First-principles data

compound; symmetry; case; expt.; functional; remark; theoretical VBM–CBM gap [eV]
Ca4Mg2As2BiSb; Cm; -; -; GLLB-SC; -; 2.03
TlInTe; No. 12; -; -; OFR2; -; 0.00
NiAg2Cu4; No. 160; at p = 10 GPa; -; r²SCAN; -; 0.00
C18H10Cl2O2S2; P-1; -; optical gap = 2.08 eV (295 K, optical spectroscopy); HSE06+D3; -; 2.07
YOH; No. 216; at the lattice parameters of LaOH; YOH (fcc): optical gap = 3.6 eV (film, direct allowed transitions, approximate value); HSE; -; 4.62
InF3; No. 167; (0001) in-plane biaxial strain of -1%; unstrained InF3 (R-3c): band gap = 8.2 eV; GGA-PBEsol; -; 4.19
Ba3Ge4; Cmmm; -1.5% biaxial strain in the (001) plane; -; r²SCAN; doubtful: the gap is so narrow that the bands may be crossed or inverted; 0.13
Fe3Al2Ga; No. 164; -; -; HSE12s; -; 0.00
TaPd; P4/nmm; +1.5% biaxial strain in the (001) plane; -; r²SCAN; -; 0.00
Rb4HfS4; No. 121; -; -; LC-ωPBE; -; 8.14
PtNi2In4; No. 166; -; -; GGA-PBEsol; -; 0.00
WSi8; No. 139; -; -; GGA-PBEsol; -; 0.00
CoPdNiSi6; No. 156; -; -; HSE; -; 0.00
MnAu3Mg; No. 11; -; -; r²SCAN; -; 0.00
Pb2P2O7; No. 12; -; -; HSE; -; 4.30
NbMoN2; P-6m2; -; -; TM; -; 0.00
Fe3GaN; Cmcm; +1.5% biaxial strain in the (001) plane; -; HSE; -; 0.00
Ag2NiAu; No. 123; at p = 4.5 GPa; -; LDA; -; 0.00
Cr2HfTaC2N2; C2/m; -; -; HSE; -; 0.00
ZrHf3Si3Ge; No. 6; at the lattice parameters of ZrTi3Si3Ge; -; HSE; -; 0.00
V11Co; Immm; -1.2% uniaxial strain along [001]; -; HISS; -; 0.00
Cd2ZnSb2; No. 156; at the lattice parameters of Mg2ZnSb2; -; optB88-vdW; -; 0.00
ordered ZrSe1.2Te0.8; No. 164; (0001) in-plane biaxial strain of +0.5%; -; HSE12s+SOC; -; 0.00
MgPb3Se2Te2; No. 35; -; -; TPSS; -; 0.71